crystal & space group & case & functional & remark & result & measured \\
\hline
monoclinic vanadium tetraphosphide & C2/c, #15 & biaxially strained by -0.8% in the (100) plane & DFT-PBEsol & - & density of states within about 0.2 eV of the Fermi energy 0.439 states/eV per atom; strain energy 1.442 meV per atom; avg. in-plane stress (+ = tension) -1.984 GPa & - \\
trigonal ZnAgNaS2 & P3m1, #156 & - & DFT-PBEsol & without LO-TO splitting & top zone-centre optical mode 260 cm⁻¹ & - \\
tetragonal AuMgSrSi2 & I-4m2, #119 & - & PET-OMat-S (machine-learned potential) & - & volume 20.7 Å^3/atom & - \\
MoP2 & C2/m & - & HISS & without LO-TO splitting & top zone-centre optical mode 530 cm⁻¹ & - \\
TiCu & Pmma & - & DFT (r2SCAN) & doubtful: it relaxed to a cell whose proportions differ from the given one's by over 8% & density of states within about 0.2 eV of the Fermi energy 0.719 states/eV per atom; mean Fermi velocity ⟨vF⟩ 2.935 10⁵ m/s; spin polarisation near the Fermi level 20.98 %; largest on-site spin moment 0.647 μB & - \\
orthorhombic Pt2Ir & Immm, #71 & - & DFT-PBEsol & - & volume 14.7 Å^3/atom & - \\
Zr2Mo & C2/m & on the lattice of Ti2Mo & TASK & - & density of states within about 0.2 eV of the Fermi energy 1.020 states/eV per atom; mean Fermi velocity ⟨vF⟩ 4.871 10⁵ m/s & - \\
tetragonal Au2Ti & P4/nmm, #129 & - & PET-MAD-S 1.6 (machine-learned potential) & without LO-TO splitting & top zone-centre optical mode 274 cm⁻¹ & - \\
SnWPt2S4Se4 & C2/m & - & hybrid DFT (HSE06) & - & calculated Eg 0.00 eV & - \\
hexagonal TiLiNO & P-6m2, #187 & - & DFT-PBEsol & doubtful: two programs disagree under PBEsol & elastic tensor component C33 499.1 GPa & - \\
tetragonal Cd2Rh & P4/mmm, #123 & - & hybrid DFT (HSE06) & - & polycrystalline shear wave velocity 2.258 km s⁻¹; ΘD (elastic) 272.5 K & - \\
CaMnS2O8 & C2/m & on the lattice of CaCoS2O8 & DFT (r2SCAN) & - & wavenumber of the lowest-lying optical phonon at the Brillouin zone centre (negative if imaginary) -74.01 cm⁻¹ & - \\
monoclinic GaIn3Se3S & Cm, #8 & under uniaxial strain of +1% in the [001] direction & rVV10 & - & strain energy 0.490 meV per atom; longitudinal stress in uniaxial tension (+) or compression (−) 0.551 GPa & - \\
rhombohedral IrV2C & R3m, #160 & under uniaxial strain of +1% in the [11-20] direction & SOGGA & - & density of states within about 0.2 eV of the Fermi energy 0.571 states/eV per atom; mean Fermi velocity ⟨vF⟩ 3.089 10⁵ m/s; strain energy 1.489 meV per atom; longitudinal stress in uniaxial tension (+) or compression (−) 4.166 GPa & - \\
rock-salt scandium monosulfide & - & - & DFT (LDA) & - & volume 16.5 Å^3/atom & volume 17.23 Å³/atom (diffraction) \\
La3NOSeS & Cm & - & DFT-PBEsol & - & total (electronic + ionic) dielectric constant 20.2 & - \\